## Ruddlesden-Popper K3Cu2F7
r2SCAN meta-GGA results
mean atomic volume: 14 Å3/atom
measured: volume = 14.77 Å³/atom (diffraction)

## Cr0.375Zr0.625O2 (P21/c, No. 14), random substitutional alloy
r2SCAN meta-GGA results
mean atomic volume: 11 Å3/atom

## ThCr2Si2-type BaCo2As2
r2SCAN meta-GGA results
mean atomic volume: 20 Å3/atom

## Zr5Ag0.714Al0.286Sb3 (P63/mcm), random alloy
r2SCAN meta-GGA results
mean atomic volume: 21 Å3/atom

## YTe2 (P4/nmm, No. 129)
r2SCAN+rVV10 results
mean atomic volume: 29 Å3/atom

## Cu2CoSiS4 (I-42m, No. 121)
r2SCAN meta-GGA results
mean atomic volume: 18 Å3/atom
measured: volume = 17.87 Å³/atom (diffraction)

## HgNbS4 (P-1, No. 2)
r2SCAN+rVV10 results
mean atomic volume: 23 Å3/atom

## schmitterite (UTeO5) (Pbcm)
r2SCAN+rVV10 results
mean atomic volume: 15 Å3/atom
measured: volume = 15.30 Å³/atom (diffraction)